BaCaFe4O7 [Cc] by r²SCAN+U -> mean atomic volume 14 Å³/atom
Li2SrCaBi2 [P-3m1] by r2SCAN -> ρ 5.59 g/cm3, cohesive energy 2.91 eV/atom
La2Ni2Zn [Immm] by r2SCAN -> ρ 7.52 g/cm3, energy above the convex hull of competing phases 3 meV/atom, cohesive energy 4.05 eV/atom, DOS at the Fermi level 0.77 per eV per atom
perovskite NaMgH3 by PBE -> mean atomic volume 11 Å³/atom; vs observed: volume = 11.39 Å³/atom (diffraction)
KSnF5 [Cmcm] by PBE -> mean atomic volume 19 Å³/atom
Li2CoInO4 [C2/m] by r²SCAN+U -> computed minimum direct band gap 3.12 eV
Mg2ScRuO6 [C2] by r2SCAN -> magnetic moment per atom 0.0 Bohr magnetons per atom
KPbBiF6 [P-6] by PBE -> computed E_gap 4.5 eV